DFT results

We ran HSE06+BSE on tetragonal ordered Na0.5Li1.5S (P-4m2, no. 115) and found that its refractive index at 589 nm including excitonic effects is 2.224.
We ran HSE06+BSE on Lu2Ge2O7 (C2/m) and found that its refractive index at 589 nm including excitonic effects is 1.908.
When orthorhombic LaO3Sc (Pnma, no. 62) is calculated with G0W0+BSE, the refractive index at 589 nm including excitonic effects is 2.077. When LaO3Sc (Pnma) is measured, the refractive index is 2.15 (film, ellipsometry at 400 nm).
We ran HSE06+BSE on trigonal AcO6ScTe (P312, no. 149) (-1% [0001] uniaxial strain) and found that its refractive index at 589 nm including excitonic effects is 2.015.
When monoclinic ordered Sc0.25Ga0.25Al0.5N (Pm, no. 6) (-1% isotropic strain within the (100) plane) is calculated with HSE06+BSE, the refractive index at 589 nm including excitonic effects is 2.425.
When trigonal Ac2O3 (P-3m1, no. 164) (at 8 gigapascals) is calculated with HSE06+BSE, the refractive index at 589 nm including excitonic effects is 2.221.
We ran HSE06+BSE on tetragonal KLiSe2Zn (I-4m2, no. 119) and found that its refractive index at 589 nm including excitonic effects is 2.574.
When 4H-CSi (-1% isotropic strain within the (11-20) plane) is calculated with HSE06+BSE, the refractive index at 589 nm including excitonic effects is 2.685. In experiments on unstrained CSi (4H, P63mc), the refractive index is 2.64 (at 600 nm).
We ran HSE06+BSE on rhombohedral ordered Cs0.5K0.5Br0.5I0.5 (R3m, no. 160) (-1% [0001] uniaxial strain) and found that its refractive index at 589 nm including excitonic effects is 1.884.
When CaZrGeO5 (C2/c) (+1.6% biaxial strain in the (001) plane) is calculated with HSE06+BSE, the refractive index at 589 nm including excitonic effects is 2.007.
We ran HSE06+BSE on triclinic GeN2OSi (P1, no. 1) (+0.75% isotropic strain within the (001) plane) and found that its refractive index at 589 nm including excitonic effects is 2.005.
We ran HSE06+BSE on monoclinic ordered Si0.25Ge0.75O2 (C2/m, no. 12) and found that its refractive index at 589 nm including excitonic effects is 1.935.
We ran HSE06+BSE on hexagonal InLaO3 (P63/mmc, no. 194) (+2.4% isotropic strain within the (0001) plane) and found that its refractive index at 589 nm including excitonic effects is 2.120.
When tetragonal AlCsO2 (I41/amd, no. 141) is calculated with HSE06+BSE, the refractive index at 589 nm including excitonic effects is 1.846.
When t-HfO2 (+1% [110] uniaxial strain) is calculated with HSE06+BSE, the refractive index at 589 nm including excitonic effects is 2.249. In experiments on unstrained HfO2 (phase not stated), the refractive index is 1.95 (infrared).
We ran HSE06+BSE on MgO (P3m1) (+2.4% shear strain between [1-100] and [11-20]) and found that its refractive index at 589 nm including excitonic effects is 1.792. Measurements on unstrained MgO (Fm-3m) find a refractive index of 1.74 (at 589 nm).
We ran HSE06+BSE on InTaO4 (I41md) and found that its refractive index at 589 nm including excitonic effects is 2.269.
When cubic Ba2NbO6Tl (Fm-3m, no. 225) is calculated with HSE06+BSE, the refractive index at 589 nm including excitonic effects is 2.338.
When A-type O3Y2 is calculated with HSE06+BSE, the refractive index at 589 nm including excitonic effects is 2.167. When O3Y2 (cubic, Ia-3) is measured, the refractive index is 1.93 (at 589 nm).
When tetragonal HfO4Sn (P-421m, no. 113) is calculated with HSE06+BSE, the refractive index at 589 nm including excitonic effects is 2.050.
We ran G0W0+BSE on tetragonal Cd2GeO4 (I-42m, no. 121) and found that its refractive index at 589 nm including excitonic effects is 1.899.
We ran HSE06+BSE on Y2Ge2O7 (C2/m) and found that its refractive index at 589 nm including excitonic effects is 1.876. Experimentally, Y2Ge2O7 (P41212) has a refractive index of 1.84.
When rhombohedral Al2GeO6Zn (R3, no. 146) (constrained to the ZnAl2SnO6 lattice) is calculated with G0W0+BSE, the refractive index at 589 nm including excitonic effects is 1.914.
When tetragonal B4CO4 (I-4, no. 82) (at 10 gigapascals) is calculated with HSE06+BSE, the refractive index at 589 nm including excitonic effects is 1.952.